First-principles data

## CoNiIn2 [P4/mmm], Al substituting for Ni, 12.5% Al
LDA results
density of states within about 0.4 eV of the Fermi level: 0.624 states/eV per atom
spin polarisation near the Fermi level: -10.98 %
largest spin moment on one atom: 0.495 μB

## YCu [Pm-3m], neutral Y vacancy, 32-atom cell, Y-rich
r²SCAN results
formation energy: 2.35 eV

## rhombohedral Li2 Nb1 O6 Ta1 [R3̄], (112̄0)-oriented surface, 5.2 Å thin film
r²SCAN results
mean distance to the nearest neighbour: 1.862 Å
distance between the film's outermost nuclei: 5.512 Å
shortest distance between two atoms: 1.773 Å

## hexagonal columbium carbide (NbC) [P6₃/mmc], (101̄0)-oriented surface, 10.8 Å thin film
r²SCAN results
surface energy: 2.63 J/m²
measured: NbC (Fm-3m): mean surface energy 2.35 J/m²

## B19 TiPt [Pmma], (001)-oriented surface, 4.8 Å thin film
r²SCAN results
work function: 4.27 eV

## wurtzite AlP [P63mc]
GGA-PBE results
calculated band gap: 1.96 eV
measured: AlP (F-43m): band gap 2.49 eV (300 K, indirect)

## trigonal Ga3 O6 Sc1 [P3̄m1], neutral Ga self-interstitial (Gaᵢ), 30-atom supercell, referenced to the pure elements
GGA-PBEsol results
remark: doubtful: it includes the strain energy of another functional's geometry
formation energy: 3.13 eV

## trigonal Al2 Si2 Sr1 [P3̄m1]
MACE-MPA-0 (machine-learned potential) results
volume: 22.6 Å³ per atom

## rhombohedral N5 Ti3 Zr2 [R3̄m], neutral vacancy on the Zr sublattice (VZr), 40-atom supercell
r²SCAN results
density of states within about 0.4 eV of the Fermi level: 0.341 states/eV per atom

## tetragonal stannic selenide (SnSe₂) [I4̄2d], (110)-oriented surface, 8.2 Å thin film
HSE06@PBE results
calculated smallest direct gap: 2.014 eV
measured: bulk SnSe2 (P-3m1): smallest direct gap 1.62 eV (optical measurement)

## rhombohedral Pt1 Te1 [R3̄m], (112̄0)-oriented surface, 4.0 Å thin film
WC results
density of states within about 0.2 eV of the Fermi level: 0.703 states/eV per atom

## rhombohedral B1 Nb1 Si1 Zr1 [R3m], (112̄0)-oriented surface, 3.4 Å thin film
WC results
remark: doubtful: the gap is so narrow that the bands may be crossed or inverted
calculated smallest direct gap: 0.032 eV

## δ′-dititanium nitride, (100)-oriented surface, 10.3 Å thin film
GGA-PBEsol results
density of states at the Fermi level: 0.785 states/eV per atom

## Hf2SSeTe2 [Cm], neutral S vacancy (site 1 of 2), 24-atom cell
PBE+D3(BJ) results
density of states within about 0.4 eV of the Fermi level: 0.387 states/eV per atom

## rhombohedral Ge1 Mg4 Si1 [R3̄m], (112̄0)-oriented surface, 9.0 Å thin film
GGA-PBE results
electron affinity: 3.40 eV

## rhombohedral As1 Ga5 N2 P2 [R3m], neutral vacancy on the P sublattice (VP) (site 2 of 2), 40-atom supercell, referenced to the pure elements
LDA results
formation energy: 2.53 eV